Computed values

defect stannite HgIn<sub>2</sub>Te<sub>4</sub>; HSE06+D3; low-frequency dielectric constant: 13.2; vs experiment: static permittivity 9.64 (defect stannite, single crystal, along c, 300 K, infrared reflectivity)
lanthanum zirconate pyrochlore; PBE0; formation energy per atom: -3.68 eV atom⁻¹; vs experiment: formation enthalpy -4102 kJ/mol (powder, 298 K, high-temperature oxide melt drop solution calorimetry)
potassium disilicate (space group Cc, no. 9); MS2; average volume per atom: 15.3 Å^3/atom; vs experiment: volume 15.15 Å³/atom (150 K, diffraction)
ZnB12O24H10 (space group #14); revPBE; average volume per atom: 9.7 Å^3/atom; vs experiment: volume 8.94 Å³/atom (296 K, diffraction)
ferroelectric lithium tantalate (space group R3c, no. 161), on the r2SCAN structure; G₀W₀@HSE06; calculated band gap: 6.27 eV; vs experiment: band gap 4.7 eV
beta-Ga2Se3 (space group Cc); B3LYP; lattice constant a: 6.889 Å; cell parameter along the b axis: 12.171 Å; lattice parameter c: 6.829 Å; interaxial angle β: 108.43 degrees; vs experiment: a = 6.66 Å (diffraction structure determination, on the paper's own axes)
BaSn5 (space group P6/mmm); r2SCAN+D3; average volume per atom: 29.7 Å^3/atom
CsCl-type CsI (space group Pm-3m); LAK; B<sub>0</sub>: 15 GPa; vs experiment: bulk modulus 12.9 GPa (cesium chloride, single crystal, from stiffness constants)
rocksalt rubidium bromide (space group Fm-3m, no. 225); LAK; elastic stiffness c33: 43.5 GPa; elastic stiffness c44: 4.0 GPa; elastic stiffness c66: 4.0 GPa; vs experiment: C44 3.84 GPa (300 K)
triclinic copper(II) tungstate (space group P-1, no. 2); RPBE (remark: it relaxed far from the starting structure); spin moment at the Cu site: 0.57 μ_B; vs experiment: ordered moment 0.67 μB (for Cu)
α-germanium; PBE0; polycrystalline shear modulus G: 56.9 GPa; E<sub>iso</sub>: 136 GPa; isotropic transverse contraction ratio: 0.195; elastic stiffness c11: 130 GPa; elastic stiffness c12: 46.4 GPa; elastic stiffness c13: 46.4 GPa; vs experiment: shear modulus 54.5 GPa (isotropic aggregate from single-crystal data), Young's modulus 133 GPa (polycrystal, 298 K), Poisson's ratio 0.26 (diamond, 300 K), C11 128.5 GPa (single crystal, 298 K, adiabatic), C12 48.8 GPa (single crystal, 298 K)
TbMnO3 (space group Pnma); rev-vdW-DF2; formation energy per atom: -2.84 eV atom⁻¹
2-MnP4 (space group P-1); revTPSS; spin moment at the Mn site: 0.00 μ_B
Zn2In2S5 (space group R3m), on the r2SCAN+rVV10 structure; PBE0; calculated band gap: 1.48 eV; vs experiment: band gap 2.62 eV (IIIa, 300 K, direct, E perpendicular to c, reflection)
barium zinc pyrophosphate (space group P-1, no. 2); LDA; calculated band gap: 4.74 eV
B2 PdAl; LDA; formation energy per atom: -0.92 eV atom⁻¹; vs experiment: PdAl (phase not stated): formation enthalpy -185 kJ/mol